Within r2SCAN+rVV10, orthorhombic antimony triselenide (Fdd2, No. 43) is found to have a principal component of the electric field gradient at the antimony site of -10.3 ×10²¹ V/m², a η of the EFG at Sb of 0.11, a magnitude of the Sb quadrupole coupling constant of 135 MHz and a highest nuclear quadrupole resonance frequency of antimony of 40.5 MHz.

orthorhombic barium strontium copper telluride BaSrCuTe3 (Cmcm, No. 63) was studied in r2SCAN+rVV10, where its Re εr at 633 nm wavelength equals 4.1 and its ε2 at 633 nm equals 0.61.

Within r²SCAN, hexagonal zirconium manganese telluride Zr6MnTe2 (P-62m, No. 189) is found to have a modulus of rigidity of 52.7 GPa, a modulus of elasticity in tension of 136 GPa, a Poisson's ratio ν of 0.29, a density of 7.32 g/cm³, a hydrostatic bulk modulus of 107 GPa and an A^U of 0.38.

Within r²SCAN, GdCo12B6 (R-3m) is found to have a distance between the nearest cobalt and boron atoms of 2.01 Å and a distance between the nearest gadolinium and boron atoms of 3.01 Å.

Within r²SCAN, triclinic calcium hafnium nitride Ca4HfN4 (P-1, No. 2) is found to have a Pugh's ductility index (B/G) of 2.13, a P-wave velocity VP of 5.96 km s⁻¹, a transverse speed of sound of 3.20 km s⁻¹, an average acoustic velocity of 3.57 km s⁻¹, a Debye temperature of 416 K and a minimum lattice thermal conductivity κ_min of 1.0 W m⁻¹ K⁻¹.

Within r²SCAN, rhombohedral Dy-Au-Al compound DyAu3Al7 (R-3c, No. 167) is found to have a DOS at EF with SOC of 0.18 per eV per atom.

tetragonal yttrium magnesium ruthenium carbide Y2MgRuC (P4/mmm, No. 123) was studied in r²SCAN, where its average volume per atom equals 19.9 Å^3/atom.

monoclinic Ti-Pd-Cu compound TiPd2Cu2 (C2/m, No. 12) was studied in r²SCAN, where its Re εr at 633 nm wavelength equals 3.2 and its ε2 at 633 nm equals 25.

Within r²SCAN, orthorhombic iridium gold boride IrAuB (Fddd, No. 70) is found to have an absorptive part of the interband relative permittivity at 0.5 eV of 62, an absorptive part of the interband relative permittivity at 0.75 eV of 36, an absorptive part of the interband relative permittivity at 1 eV of 23, an absorptive part of the interband relative permittivity at 1.25 eV of 21, an absorptive part of the interband relative permittivity at 1.5 eV of 21 and an absorptive part of the interband relative permittivity at 2 eV of 22.

LiNbCoAl (F-43m) was studied in r²SCAN, where its average electron effective mass equals 0.34 m_0.

Within r²SCAN, monoclinic strontium iridium phosphide SrIr3P2 (C2/m, No. 12) is found to have a resistivity–mean free path product along the worst axis of 66.5 ×10⁻¹⁶ Ω m².

monoclinic Zn3Ga2(SeO3)6 (P2_1/c, No. 14) was studied in r²SCAN, where its effective mass of holes at 15° to the ab-plane normal equals 2.6 m_0, its effective hole mass along a direction 15° from the a axis equals 7.1 m_0 and its hole effective mass along the b axis equals 7.5 m_0.

triclinic C10H18MgN12O6 (P-1, No. 2) was studied in r2SCAN+rVV10, where its formation enthalpy equals -0.40 eV/atom.

Within r²SCAN, tetragonal Ca-Mg-Ni compound CaMg8Ni4 (I4/mmm, No. 139) is found to have a R(450 nm) of 70 %, a R(550 nm) of 59 %, a R(633 nm) of 56 % and a R(650 nm) of 57 %.

Within r²SCAN, orthorhombic cesium auride (Cmcm, No. 63) is found to have an average volume per atom of 40.1 Å^3/atom. Experimentally, CsAu (Pm-3m) has a volume of 38.71 Å³/atom (diffraction).

Within r²SCAN, tetragonal La-Co-Cu compound La2CoCu (P4/mmm, No. 123) is found to have an absorptive part of the interband relative permittivity at 0.5 eV of 51, an absorptive part of the interband relative permittivity at 0.75 eV of 26, an absorptive part of the interband relative permittivity at 1 eV of 23, an absorptive part of the interband relative permittivity at 1.25 eV of 20, an absorptive part of the interband relative permittivity at 1.5 eV of 18 and an absorptive part of the interband relative permittivity at 2 eV of 16.

tetragonal Ba-Zn-Ga-Al compound Ba2ZnGa4Al3 (P-4m2, No. 115) was studied in r²SCAN, where its single-crystal elastic constant C11 equals 92.3 GPa, its single-crystal elastic constant C12 equals 25.2 GPa, its single-crystal elastic constant C13 equals 40.6 GPa, its single-crystal elastic constant C33 equals 92.8 GPa, its single-crystal elastic constant C44 equals 40.4 GPa and its single-crystal elastic constant C66 equals 37.0 GPa.

Within r²SCAN, TiNbPd6 (P4/mmm) is found to have an average volume per atom of 15.1 Å^3/atom.

Within r²SCAN, tetragonal scandium cobalt ruthenium phosphide ScCoRuP2 (I-4m2, No. 119) is found to have a dNN(P–P) of 2.22 Å, a distance between the nearest cobalt and phosphorus atoms of 2.27 Å, a distance between the nearest ruthenium and phosphorus atoms of 2.27 Å and a distance between the nearest scandium and phosphorus atoms of 2.91 Å.

Within r²SCAN, rhombohedral palladium silver boride Pd2AgB (R-3m, No. 166) (remark: metallic, and in good metals electrons carry most of the heat) is found to have a Pugh's ductility index (B/G) of 3.48, a P-wave velocity VP of 4.31 km s⁻¹, a transverse speed of sound of 1.97 km s⁻¹, an average acoustic velocity of 2.22 km s⁻¹, a Debye temperature of 273 K and a minimum lattice thermal conductivity κ_min of 0.79 W m⁻¹ K⁻¹.

Within r2SCAN+rVV10, tetragonal CeSbTe (P4/nmm, No. 129) is found to have a principal component of the electric field gradient at the antimony site of -42.9 ×10²¹ V/m², a η of the EFG at Sb of 0.00, a magnitude of the Sb quadrupole coupling constant of 563 MHz, a highest nuclear quadrupole resonance frequency of antimony of 169 MHz, a principal component of the electric field gradient at the tellurium site of -3.31 ×10²¹ V/m² and a η of the EFG at Te of 0.02.

monoclinic Sr-Pt-In compound SrPtIn (P2_1/m, No. 11) was studied in r²SCAN, where its average Bader charge of Sr equals 1.36 e, its average Bader charge of Pt equals -1.57 e and its average Bader charge of In equals 0.21 e.

rhombohedral barium palladium aluminum arsenide Ba2Pd6AlAs (R-3m, No. 166) was studied in r²SCAN, where its modulus of rigidity equals 21.8 GPa, its modulus of elasticity in tension equals 60.3 GPa, its Poisson's ratio ν equals 0.38, its density equals 7.68 g/cm³, its hydrostatic bulk modulus equals 85.6 GPa and its A^U equals 1.4.

rhombohedral La8As3NSe4 (R-3m, No. 166) was studied in r2SCAN+rVV10, where its Drude plasma frequency equals 3.07 eV, its rms band velocity at the Fermi level equals 5.46 ×10⁵ m/s, its bulk resistivity × electron mean free path equals 29.8 ×10⁻¹⁶ Ω m², its smallest intraband plasma frequency equals 2.91 eV, its largest principal value of ωp equals 3.15 eV and its product of bulk resistivity and mean free path (ρ0λ) along the optimal axis equals 28.5 ×10⁻¹⁶ Ω m².